Calculated properties

At the PBE level, a (010)-oriented film of FeSb2 (ca. 10 Å thick, outermost antimony exchanged for arsenic) shows a theoretical bandgap of 0.0 eV.

According to HSEsol, a 2D form of ZnAl2P2I2 has a theoretical bandgap of 2.5 eV.

According to PBEsol0, Bi2TaNbO8 (Pm) has a theoretical bandgap of 3.8 eV.

According to RPBE, the β1-NiZn(110) surface (P4/mmm) (5.7 Å thin film) has a theoretical bandgap of 0.0 eV.

According to PBE, Ga3Al5Sb7As (P1) has a theoretical bandgap of 0.2 eV.

According to PBEsol, the (010) surface of B4N3P (Cm) (4.1 Å film) (remark: doubtful: the gap is so narrow that the bands may be crossed or inverted) has a theoretical bandgap of 0.0 eV.

At the PBE0@PBE level, HfO2 (P42/nmc) shows a theoretical bandgap of 7.2 eV. As measured, HfO2 (monoclinic, P21/c) has a band gap of 5.7 eV.

At the HSE06@PBE level, ordered Si1.5Ge1.5N4 (C2) shows a theoretical bandgap of 4.2 eV.

At the PBE level, the (11-20) surface of ZrMoN2 (P-6m2) (7.3 Å film) shows a theoretical bandgap of 0.0 eV.

According to HSE06@PBE, a 2D form of Hf2ZrS6 has a theoretical bandgap of 2.1 eV.

According to r2SCAN, SrMgC2O6 (Pmc21) has a theoretical bandgap of 5.0 eV.

At the PBE+D3(BJ) level, a 2D form of SnCuO2 (P4mm) (layer count 2) shows a theoretical bandgap of 0.0 eV.

According to HSE06@PBE, the InGa2P2As(010) surface (Cm) (4.0 Å thin film) has a theoretical bandgap of 2.5 eV.

According to rSCAN, the KCl(110) surface (13.3 Å thin film) has a theoretical bandgap of 5.1 eV. When bulk KCl (Fm-3m) is measured, the band gap is 8.7 eV.

At the HSE03 level, h-ScN (P63/mmc) shows a theoretical bandgap of 1.2 eV. Experiment gives ScN (Fm-3m) a band gap of 0.9 eV.

According to RPBE, ordered Sn0.25Ge0.75 (R3m) has a theoretical bandgap of 0.0 eV.

At the PBE level, a 2D form of HfZrS2Te2 shows a theoretical bandgap of 0.0 eV.

At the PBEsol level, the AuGaTe2(11-20) surface (P3m1) (4.4 Å thin film) shows a theoretical bandgap of 1.5 eV.

According to LDA, the InGaNAs(11-20) surface (R3m) (3.7 Å thin film) has a theoretical bandgap of 1.7 eV.

According to WC, cubic perovskite SrZrO3 has a theoretical bandgap of 3.3 eV.

At the HSE06 level, a sheet of GaS shows a theoretical bandgap of 3.3 eV.

According to PBEsol, a 2D form of Bi6Sb2Se11S has a theoretical bandgap of 0.7 eV.

At the r2SCAN level, Cd6SeTe5 (Cm) shows a theoretical bandgap of 1.1 eV.

At the PBEsol level, the monoclinic NbTe2(010) surface (C2/m) (7.2 Å thin film) shows a theoretical bandgap of 0.0 eV. As measured, bulk NbTe2 (C2/m) has a band gap of 0 eV (a metal, no gap).

According to HSE06@PBE, perovskite CaSnO3 has a theoretical bandgap of 4.4 eV. Experimentally, CaSnO3 (Pnma) has a band gap of 4.4 eV (orthorhombic perovskite).

According to MS2, 1T-SnSe2 (P-3m1) has a theoretical bandgap of 0.9 eV. In the lab, it shows a band gap of 1.0 eV (n-type).

At the PBEsol level, the B27 TiSi(100) surface (6.4 Å thin film) shows a theoretical bandgap of 0.0 eV. When bulk TiSi (Pnma) is measured, the band gap is 0 eV (metallic, no gap).

According to HSE06@PBE, the (110) surface of chalcopyrite InGaP2 (I-42d) (4.0 Å film) has a theoretical bandgap of 2.5 eV. When bulk InGaP2 (alloy, F-43m) is measured, the band gap is 1.9 eV (295 K).

At the optB88-vdW level, Y4P2S3 (P-6m2) shows a theoretical bandgap of 0.0 eV.

At the optB88-vdW level, the ordered Cd0.5Hg0.5Te(11-20) surface (P3m1) (4.5 Å thin film) shows a theoretical bandgap of 2.2 eV.

According to HSE06, hexagonal GdCl3 has a theoretical bandgap of 5.4 eV.

At the rVV10 level, TaSe2 (P63/mmc) shows a theoretical bandgap of 0.0 eV. When it is measured, the band gap is 0 eV (2H, a metal, no gap).